Computed values

formula & symmetry & case & measured & functional & remark & result \\
\hline
trigonal Ge$_3$Si & #164 & - & - & GGA-PBE & - & calculated minimum direct band gap 0.201 eV \\
inverse spinel Mg$_2$SnO$_4$ & #74 & - & - & PET-MAD-S 1.6 (machine-learned potential) & - & V/N 11.5 Å3/atom \\
monoclinic intermetallic Fe$_3$Co$_4$Ni$_5$ & #10 & +3% [001]/[010] shear strain & - & MEAM (force field) & - & energy relative to the unstrained structure 3.592 meV atom⁻¹; shear stress 3.408 GPa \\
B1 FeO & - & -1% biaxial strain parallel to (001) & - & GGA-PBEsol & - & calculated bandgap 0.00 eV \\
CdMg2ZnS3Se & Cm & -2.4% biaxial strain in the (001) plane & - & PBEsol+D3(BJ) & - & V/N 22.0 Å3/atom \\
trigonal intermetallic PtCu$_2$ & #164 & - & - & PET-MAD-S 1.6 (machine-learned potential) & without LO-TO splitting & highest optical phonon frequency at Γ 241 cm-1 \\
fluorite-type LuH$_2$ & #225 & - & - & r²SCAN & - & average DOS within approximately ±0.2 eV of the Fermi level 0.181 states/eV per atom; average electron speed at the Fermi level 7.690 10⁵ m/s; Hill-averaged shear modulus G$_H$ 70.31 GPa; Young's modulus (Voigt–Reuss–Hill average) 170.0 GPa; elastic stiffness coefficient c$_{11}$ 165.7 GPa; elastic stiffness coefficient c$_{12}$ 63.15 GPa \\
2H-WTe2 & P63/mmc & - & WTe2 (Pmn21): formation enthalpy = -38 kJ/mol (single crystal, 298.15 K, fluorine combustion calorimetry) & r2SCAN+rVV10 & - & formation energy per atom -0.08 eV/atom \\
tetragonal tantalum germanide Ta$_3$Ge$_5$ & #123 & - & - & GGA-PBEsol & - & average DOS within approximately ±0.2 eV of the Fermi level 0.790 states/eV per atom \\
AuCu3-type ScIn$_3$ & - & - & - & GGA-PBE & - & minimum optical phonon frequency ω$_{min}$ at the Γ point (imaginary modes negative) 85.64 cm-1 \\
tetragonal intermetallic Fe$_6$PtGa & #123 & - & - & PET-OMat-S (machine-learned potential) & - & Hill-averaged shear modulus G$_H$ 47.09 GPa; Young's modulus (Voigt–Reuss–Hill average) 126.6 GPa; elastic stiffness coefficient c$_{11}$ 167.1 GPa; elastic stiffness coefficient c$_{12}$ 113.4 GPa; elastic stiffness coefficient c$_{13}$ 126.9 GPa; elastic stiffness coefficient c$_{33}$ 153.1 GPa \\
trigonal hafnium vanadium niobium nitride Hf$_2$VNb$_3$N$_6$ & #156 & - & - & MACE-MPA-0 (machine-learned potential) & - & incompressibility 264 GPa \\
NaCl-type NaBr & - & - & band gap = 7.1 eV & HSE06@PBE & - & calculated bandgap 5.31 eV \\
hexagonal ytterbium carbide YbC$_6$ & #194 & -2.25% (0001) biaxial strain, out-of-plane dimension fixed & - & r²SCAN & - & average DOS within approximately ±0.4 eV of the Fermi level 0.293 states/eV per atom; energy relative to the unstrained structure 29.01 meV atom⁻¹; average in-plane normal stress (+ tensile, − compressive) -21.26 GPa \\
trigonal intermetallic AgCu$_2$Sn & #156 & - & - & MACE-MPA-0 (machine-learned potential) & without LO-TO splitting & highest optical phonon frequency at Γ 202 cm-1 \\
rhombohedral Y$_2$CdP$_2$Br$_2$ & #160 & - & - & GGA-PBE & - & conduction-band effective mass 0.22 m_0 \\
rhombohedral lithium zirconium oxide Li$_8$ZrO$_6$ & #148 & - & - & HSE06@PBE & - & calculated bandgap 6.97 eV \\
tetragonal zinc chromium oxide ZnCr$_2$O$_4$ & #141 & +0.75% biaxial strain parallel to (001) & - & DFT-LDA & - & conduction-band effective mass 0.87 m_0 \\
CdZnS2 & R3m & - & - & Stillinger-Weber (force field) & - & incompressibility 79 GPa \\
orthorhombic indium thallium telluride InTlTe & #62 & - & - & GGA-PBEsol & - & average DOS within approximately ±0.4 eV of the Fermi level 0.380 states/eV per atom \\
hexagonal ZrSeTe & #187 & +1% strain applied along the [11-20] axis & - & DFT-LDA & - & V/N 26.4 Å3/atom \\
hexagonal close-packed Nb & - & - & - & WC & - & average DOS within approximately ±0.2 eV of the Fermi level 1.417 states/eV per atom; average electron speed at the Fermi level 4.674 10⁵ m/s \\
orthorhombic intermetallic TaVRe & #74 & - & - & DFT-LDA & - & average DOS within approximately ±0.2 eV of the Fermi level 0.919 states/eV per atom \\
CaI2 & Pnnm & - & - & GGA-PBEsol & doubtful & minimum optical phonon frequency ω$_{min}$ at the Γ point (imaginary modes negative) 33.25 cm-1 \\
rhombohedral indium gallium aluminum nitride InGa$_3$Al$_2$N$_6$ & #146 & -3% biaxial strain parallel to (0001) & - & DFT-LDA & - & calculated minimum direct band gap 2.200 eV \\
cubic intermetallic InSn$_3$ & #225 & - & - & r²SCAN & - & lattice parameter along the a axis 7.583 angstrom; crystallographic density D$_x$ 7.173 g/cm3; mean distance to the closest neighbouring atom 3.284 angstrom; d$_{min}$(Sn–first shell) 3.284 angstrom; first-shell Sn bond distance (max.) 3.284 angstrom \\
cubic intermetallic PdHg & #198 & - & PdHg (P4/mmm): formation enthalpy = -11.3 kcal/mol, or -0.245 eV/atom & PET-OMAD-S (machine-learned potential) & - & formation energy per atom -0.18 eV/atom \\
Ag2AlGaS4 & I-4 & - & - & PBEsol+D3(BJ) & - & elastic stiffness coefficient c$_{13}$ 70.51 GPa; elastic stiffness coefficient c$_{33}$ 90.34 GPa; elastic stiffness coefficient c$_{44}$ 19.75 GPa \\
cubic copper tin nitride Cu$_4$SnN$_4$ & #215 & - & - & GGA-PBEsol & - & average DOS within approximately ±0.2 eV of the Fermi level 0.711 states/eV per atom \\
tetragonal intermetallic NiRu & #123 & - & - & GGA-PBE & - & minimum optical phonon frequency ω$_{min}$ at the Γ point (imaginary modes negative) 177.2 cm-1 \\
rhombohedral indium gold gallium antimonide In$_3$Au$_3$GaSb & #160 & - & - & GGA-PBEsol & doubtful: it relaxed to a cell whose proportions differ from the given one's by over 8% & V/N 22.5 Å3/atom \\
trigonal Ge$_2$VSbTe$_5$ & #156 & -1.6% biaxial strain parallel to (0001) & - & HSE & - & calculated bandgap 0.00 eV \\